| Crystal | Space group | System | Method | Remark | Result | expt. |
|---|---|---|---|---|---|---|
| NaMnO₂ | P1̄ | - | SCAN | - | largest spin moment on one atom 3.583 μB | ordered moment = 2.92 μB (for Mn, neutron powder diffraction) |
| Mo₃WS₈ | Pmm2 | - | rev-vdW-DF2 | - | calculated band gap 0.74 eV | - |
| Fe2S2Se | - | sheet | HSE06 | not the ground state | calculated band gap 0.00 eV | - |
| O3-NaCoO2 | R-3m | at 5 GPa | GW (G₀W₀@PBE) | - | calculated band gap 1.86 eV | - |
| W₄S₃Se₅ | P3m1 | -1% biaxial strain in the (0001) plane | PET-OMat-S+D3(BJ) (machine-learned potential) | - | energy relative to the unstrained cell 2.921 meV/atom; mean in-plane stress, positive in tension -2.487 GPa | - |
| BaBrI | - | two-dimensional structure | r²SCAN | doubtful | hole mass (harmonic mean over directions) 1.439 m_e | - |
| GaAl2N3 | P3m1 | P3m1 order with 17% unlike pairs | LDA | - | calculated smallest direct gap 3.119 eV | GaAl2N3 (alloy, P63mc): band gap = 4.87 eV (film, optical transmittance and reflectance) |
| Sr2AlTaO6 | P4/mmm | - | SevenNet-0 (machine-learned potential) | - | volume 12.4 Å³ per atom | - |
| wurtzite InAs | P6₃mc | - | r²SCAN | - | volume 28.5 Å³ per atom | InAs (F-43m): volume = 27.79 Å³/atom (diffraction) |
| TaWC₂ | P4/mmm | +0.75% biaxial strain in the (001) plane | PBEsol | - | lowest optical phonon at the zone centre (negative if imaginary) 113.2 cm⁻¹ | - |
| NbTi₃O₈ | Pmm2 | +4.5% biaxial strain in the (100) plane, other dimensions held | LAK | - | density of states within about 0.4 eV of the Fermi level 0.574 states/eV per atom | - |
| 1T-SnSe₂ | - | +3% biaxial strain in the (0001) plane, other dimensions held | PBEsol0 | doubtful: the step to a band edge, which was taken from another method's bands, may not hold here | calculated smallest direct gap 1.437 eV | unstrained SnSe2 (CdI2 type, P-3m1): smallest direct gap = 1.97 eV (single crystal, 77 K, allowed direct transitions, optical absorption edge) |
| Hg₆PAs₃ | R3̄m | - | LDA | - | calculated band gap 0.00 eV | - |
| LiNi3AlO5 | C2/m | - | PBE+U | - | lattice constant a 5.067 Å; lattice constant b 14.58 Å; lattice constant c 5.147 Å; β of the conventional cell 110.5 ° | - |
| rhombohedral Al4C3 | R-3m | +4.5% biaxial strain in the (0001) plane, other dimensions held | PBE | - | lowest optical phonon at the zone centre (negative if imaginary) 169.6 cm⁻¹ | - |
| HfCoNi₂Si₄ | Pm | +2% uniaxial strain along [100] | MACE-MPA-0 (machine-learned potential) | - | energy relative to the unstrained cell 1.705 meV/atom; uniaxial stress, positive in tension 2.017 GPa | - |
| MgGeN₂ | P3m1 | - | PET-MAD-S 1.6+D3(BJ) (machine-learned potential) | - | volume 11.8 Å³ per atom | - |
| WMoTe₄ | - | two-dimensional structure | r²SCAN | - | lowest optical phonon at the zone centre (negative if imaginary) 74.23 cm⁻¹ | - |
| In5GaP3As3 | Cm | - | PBEsol | - | volume 25.8 Å³ per atom | - |
| InGaAlN₃ | P3m1 | -1.5% biaxial strain in the (0001) plane | HSE06@PBE | - | calculated band gap 1.79 eV | - |
| Be₃CdS₂Te₂ | R3m | - | MACE-MPA-0 (machine-learned potential) | without LO-TO splitting | highest zone-center phonon 516 cm⁻¹ | - |
| CsBiF₆ | R3̄ | - | r²SCAN | doubtful | hole mass (harmonic mean over directions) 8.915 m_e | - |
| SnSi₂Ge₃ | P3m1 | +2.4% uniaxial strain along [1-100] | PBE+SOC | - | calculated band gap 0.00 eV | - |
| BaMg₂Bi₂ | P3̄m1 | +2.4% uniaxial strain along [0001], other dimensions held | LDA | without LO-TO splitting | highest zone-center phonon 221 cm⁻¹ | - |
| In2GaV2Sb5 | Imm2 | - | PBE | - | calculated band gap 0.00 eV | - |
| HfZr₃N₄ | P6̄m2 | - | PET-OMat-S (machine-learned potential) | - | shear modulus (Hill average) 140.1 GPa; Young's modulus (Hill average) 350.3 GPa; energy relative to the P-3m1 order with 25% unlike pairs -0.077 meV/atom; Poisson's ratio (Hill average) 0.251; longitudinal speed of sound in a polycrystal 6.933 km/s; transverse speed of sound in a polycrystal 3.999 km/s | - |
| LiVF₃ | R3̄ | -1% biaxial strain in the (0001) plane | PBEsol | - | strain normal to the (0001) plane 0.804 % | - |
| Pt3Ir5Si4 | P3m1 | - | PBEsol | - | formation energy -0.48 eV per atom | - |
| Ba3Si6N2O12 | P-3 | +2% uniaxial strain along [1-100], other dimensions held | PBEsol | - | electron effective mass 0.46 electron masses | - |
| As₄P₃Cl₃ | Pc | +0.75% biaxial strain in the (001) plane | PBE+D3(BJ) | - | electron effective mass 0.52 electron masses | - |
| MnZnS₂ | Cm | +2% biaxial strain in the (010) plane, other dimensions held | r²SCAN | - | calculated band gap 2.00 eV | - |
| pyrite-type GeO₂ | - | - | GW (G₀W₀@PBE) | - | calculated band gap 1.88 eV | GeO2 (rutile, P42/mnm): band gap = 4.6 eV (single crystal, spectroscopic ellipsometry) |